Q: What does DFT (r2SCAN) give for NaYAg3Sc3S8 [R-3m]?
A: The cell volume per atom is 20.0 Å^3/atom.

Task: estimate the r²SCAN+rVV10 result for LiAsSe2 [Pm].
Answer: cell volume per atom 21.5 Å^3/atom
In experiments on LiAsSe2 (Cc), the volume is 21.74 Å³/atom (100 K, diffraction).